DFT results

Q: What does PBEsol give for C2 Te1 Th3 (space group P-3m1, #164) (wavelength: 633, thickness: 10)?
A: The least plasma energy over polarisations is 0.87 eV, the ratio of the second-greatest to the greatest of the three principal plasma energies is 1, the reflectance at 633 nm is 37 %, the plasmonic quality −ε1/ε2 at 633 nm is 0.00, the lightness L* is 69 and the redness a* is -4.

Q: What does r2SCAN+rVV10 give for Ga1 H4 Li1 (space group P2/c, #13)?
A: The scattering efficiency of the strongest Raman line between 1500 and 3000 cm⁻¹ is 911.4 10⁻⁹ per cm and steradian.

Task: estimate the r2SCAN+rVV10 result for Au2 Cs1 Sb2 Sr1 (space group P-3m1, #164).
Answer: volume 32 Å³/atom

Task: estimate the r2SCAN+rVV10 result for B4 S3 Se1 (space group R-3m, #166).
Answer: mean electron mass 0.47 m_e

Q: What does r²SCAN give for PdCu4Al2 (space group C2/m)?
A: The volume is 13 Å³/atom.

In experiments on Cs1 Lu1 O2 (phase not stated), the density is 7.8 g/cm³.
Q: What does r²SCAN give for Cs1 Lu1 O2 (space group R3, #146)?
A: The density is 5.53 g/cm³ and the cohesive energy is 5.46 eV/atom.

Q: What does r²SCAN give for CeRu2Ga2B (space group P4/mmm)?
A: The energy of formation is -0.7 eV/atom.

Q: What does r2SCAN+rVV10 give for NaLuF4 (space group Cmc21)?
A: The calculated least direct gap is 5.82 eV.

Task: estimate the r2SCAN+rVV10 result for Al1 I4 Na1 (space group I-4, #82).
Answer: bulk modulus 7 GPa

Q: What does r²SCAN give for AgZnAlO3 (space group R3m)?
A: The volume is 11 Å³/atom.

In the lab, BeO (bromellite, P63mc) shows a thermal conductivity of 370 W/(m K) (in the basal plane).
Task: estimate the r²SCAN result for BeO (space group F-43m) (temperature: 300).
Answer: lattice thermal conductivity in its best direction at 300 K by the Boltzmann equation in r2SCAN 458.44 W/(m K), mean lattice thermal conductivity with one isotope of each element at 300 K by the Boltzmann equation in r2SCAN 468.39 W/(m K), share of the heat-carrying phonons' scattering that is by four-phonon collisions at 300 K by the Boltzmann equation in r2SCAN 5 %, free path beyond which half of the heat is carried at 300 K by the Boltzmann equation in r2SCAN 113.8 nm, lattice thermal conductivity along a at 300 K by the Boltzmann equation in r2SCAN 458.44 W/(m K) and lattice thermal conductivity along b at 300 K by the Boltzmann equation in r2SCAN 458.44 W/(m K)

Q: What does Boltzmann equation in PET-MAD, on a structure that the potential relaxed and DFT didn't give for As4 Cs1 O12 Y1 (space group P-31m, #162) (temperature: 300)?
A: The mean lattice thermal conductivity at 300 K by the Boltzmann equation in a learned potential is 6.86 W/(m K), the lattice thermal conductivity in its best direction at 300 K by the Boltzmann equation in a learned potential is 9.57 W/(m K), the lattice thermal conductivity in its worst direction at 300 K by the Boltzmann equation in a learned potential is 1.43 W/(m K), the ratio of the best direction's lattice thermal conductivity to the worst's at 300 K by the Boltzmann equation in a learned potential is 6.68, the mean lattice thermal conductivity with one isotope of each element at 300 K by the Boltzmann equation in a learned potential is 6.86 W/(m K) and the mean width of the phonons, as a share of their frequency, at 300 K by the Boltzmann equation in a learned potential is 1.2 %.

Task: estimate the r²SCAN result for Hf1 Mo4 Nb1 (space group P4/mmm, #123).
Answer: phonon-limited resistivity at 300 K 6 μΩ cm

Q: What does r²SCAN give for MgPdIn (space group Pnma)?
A: The volume is 19 Å³/atom.

Q: What does r2SCAN+rVV10 give for Ca5 Cl20 Cs6 Tl4 (space group Imm2, #44)?
A: The energy of formation is -2.3 eV/atom.

Q: What does r²SCAN give for Ni2 Si1 Zr1 (space group P6_3/mmc, #194)?
A: The volume is 14 Å³/atom.

Q: What does HSE06 give for Bi1 O1 S2 Sb1 (space group P2_1/m, #11)?
A: The calculated band gap is 0.6 eV.

Task: estimate the r²SCAN result for Al4 Ni1 Yb1 (space group Cmcm, #63).
Answer: phonon-limited resistivity at 300 K along the best direction in r2SCAN 6.36 μΩ cm, ratio of the highest to the lowest resistivity by direction in r2SCAN 3.65, phonon-limited resistivity at 77 K by Ziman's formula 1.40 μΩ cm, rise of the phonon-limited resistivity with temperature at 300 K in r2SCAN 0.38 % per K, Drude lifetime of the electrons at 300 K in r2SCAN 31.5 fs and plasma energy in r2SCAN 3.79 eV

Q: What does r²SCAN give for N1 Na2 Nb1 O5 W1 (space group Pc, #7)?
A: The net moment is 0.0 μB/atom.

Task: estimate the r2SCAN+rVV10 result for Ge1 Hg1 Te4 Zn1 (space group I-4, #82).
Answer: energy of formation -0.2 eV/atom

Q: What does HSE06 give for Ba1 Cd1 O7 P2 (space group P-1, #2)?
A: The calculated least direct gap is 5.90 eV.

In experiments on Nb1 Sn2 (Fddd), the volume is 22.12 Å³/atom (diffraction).
Q: What does r2SCAN+rVV10 give for Nb1 Sn2 (space group Fddd, #70)?
A: The volume is 22 Å³/atom.

Task: estimate the PBE result for Ca1 Cu1 H1 Pd2 (space group P4/mmm, #123).
Answer: volume 14 Å³/atom

In experiments on HfH2 (I4/mmm), the density is 11.4 g/cm³.
Task: estimate the r²SCAN result for epsilon-HfH2 (space group I4/mmm, #139).
Answer: density 11.59 g/cm³, cohesive energy 4.21 eV/atom and states at Fermi level 0.16 per eV per atom

Q: What does HSE06 give for At1 Ba1 H1 (space group P-6m2, #187)?
A: The calculated least direct gap is 4.40 eV.

Q: What does r²SCAN give for Al6 Ta1 Ti1 (space group P4/mmm, #123)?
A: The phonon-limited resistivity at 300 K along the best direction in r2SCAN is 14.99 μΩ cm, the ratio of the highest to the lowest resistivity by direction in r2SCAN is 1.23, the phonon-limited resistivity at 77 K by Ziman's formula in r2SCAN is 1.30 μΩ cm, the rise of the phonon-limited resistivity with temperature at 300 K in r2SCAN is 0.414 % per K, the Drude lifetime of the electrons at 300 K in r2SCAN is 35.7 fs and the plasma energy in r2SCAN is 2.93 eV.

Q: What does r2SCAN+rVV10 give for B3 Be2 O24 P7 (space group P2/c, #13)?
A: The energy of formation is -2.5 eV/atom.

Task: estimate the rev-vdW-DF2 result for CaCuO2 (space group Amm2).
Answer: energy of formation -1.9 eV/atom

Q: What does r2SCAN+rVV10 give for S4 Sn1 Zr1 (space group P-3m1, #164)?
A: The energy of formation is -1.2 eV/atom.

Task: estimate the r2SCAN+rVV10 result for Y2CoRuI (space group P63mc).
Answer: energy of formation -0.6 eV/atom

Q: What does PBEsol with the coupling to phonons give for C4 Hf3 Sc1 (space group Pm-3m, #221)?
A: The Sommerfeld coefficient γ is 5.98 mJ/(mol K²).

Q: What does PBEsol, at 300 K with vibrations give for Ni3Si7P10 (space group Pmm2)?
A: The volume at 300 K with vibrations by PBEsol is 17.24 Å³ per atom.